DFT results

CdSiBi2 [P-4m2] was studied in GGA-PBEsol, where its volume equals 27.0 Å³/atom.
Within HSEsol, Cd2Sc2InGaO8 [C2/m] is found to have a calculated smallest direct gap of 3.295 eV.
α-quartz SiO2 [P3221] was studied in r²SCAN (remark: doubtful), where its volume equals 12.7 Å³/atom. Experiment gives it a volume of 12.55 Å³/atom (diffraction).
Within PBE+U, Mn2ZrTiO6 [R3] is found to have a largest spin moment on one atom of 4.528 μB.
Within SevenNet-0 (machine-learned potential), tetragonal Sr2HfTiO6 [P4/m, No. 83] is found to have an elastic constant C44 of 94.16 GPa, a Poisson's ratio (Hill average) of 0.251, a longitudinal speed of sound in a polycrystal of 6.801 km/s, a transverse speed of sound in a polycrystal of 3.921 km/s and an elastic Debye temperature of 549.3 K.
trigonal CaZn2P2 [P-3m1, No. 164] (ε_biax = +2% in the (0001) plane, all other strains zero) was studied in PBEsol0, where its calculated band gap equals 2.02 eV.
Within GGA-PBE, trigonal MnNbI6 [P-31m, No. 162] is found to have a largest spin moment on one atom of 4.455 μB.
Within DFT-LDA, zinc-blende GaAs [F-43m] (-2% biaxial strain in the (001) plane) is found to have a lowest optical phonon at the zone centre (negative if imaginary) of 275.6 cm⁻¹.
Within PET-OMat-S (machine-learned potential), γ-ZrH [P42/mmc] is found to have a volume of 13.1 Å³/atom. When it is measured, the volume is 13.01 Å³/atom (diffraction).
Within GGA-PBE, hexagonal IrAl5Cu [P-6m2, No. 187] is found to have a density of states within about 0.4 eV of the Fermi level of 0.405 states/eV per atom.
Within PBE+D3(BJ), LaBi2 [Cmmm] is found to have a density of states within about 0.2 eV of the Fermi level of 0.526 states/eV per atom.
Within vdW-DF-C09, MgSnO2 [Amm2] (remark: doubtful: it includes the strain energy of another functional's geometry) is found to have a formation energy of -1.89 eV/atom.
Ba3Al2Sn2 [Immm] was studied in LDA (VWN), where its density of states within about 0.2 eV of the Fermi level equals 0.391 states/eV per atom.
Within r2SCAN+rVV10, a freestanding sheet of WMoS2Se2 (both in-plane lattice constants changed by +1.6%) is found to have an energy relative to the unstrained cell of 7.893 meV/atom and a mean in-plane stress, positive in tension of 2.530 N/m.
Within GGA-PBE, RuAg [P-6m2] (remark: doubtful) is found to have a net magnetic moment of 0.43 μB/atom.
Ge3Si3N8 [R3] (+1% biaxial strain in the (0001) plane) was studied in GGA-PBE (remark: doubtful), where its hole mass (harmonic mean over directions) equals 1.423 m_e and its energy relative to the unstrained cell equals 3.191 meV/atom.
cubic BaCaFeNbO6 [F-43m, No. 216] (lattice parameters set to SrCaFeNbO6 values) was studied in GGA-PBE, where its calculated band gap equals 0.00 eV.
beta-PdCu was studied in MACE-MPA-0 (machine-learned potential), where its bulk modulus equals 144 GPa.
AuGaSe2 [R3m] was studied in GGA-PBE, where its bulk modulus equals 48 GPa.
Within PET-MAD-S 1.6 (machine-learned potential), a freestanding sheet of HfPtS4 (both in-plane lattice constants changed by +1%) is found to have an energy relative to the unstrained cell of 1.730 meV/atom and a mean in-plane stress, positive in tension of 0.751 N/m.
GeC [P63/mmc] was studied in HSE06@PBE, where its calculated smallest direct gap equals 1.861 eV.
tetragonal Ba3Nb2SnO9 [P4/mmm, No. 123] was studied in GGA-PBEsol, where its volume equals 13.7 Å³/atom.
rhombohedral Hf3Nb2C5 [R-3m, No. 166] (ε_biax = +2.4% in the (0001) plane, all other strains zero) was studied in MACE-MPA-0 (machine-learned potential), where its energy relative to the unstrained cell equals 28.92 meV/atom and its mean in-plane stress, positive in tension equals 15.18 GPa.
Within MACE-MPA-0 (machine-learned potential), WNbSi2 [Pmc21] is found to have a shear modulus (Hill average) of 71.01 GPa, a Young's modulus (Hill average) of 191.2 GPa, a Poisson's ratio (Hill average) of 0.346, a longitudinal speed of sound in a polycrystal of 5.690 km/s, a transverse speed of sound in a polycrystal of 2.762 km/s and an elastic Debye temperature of 375.9 K.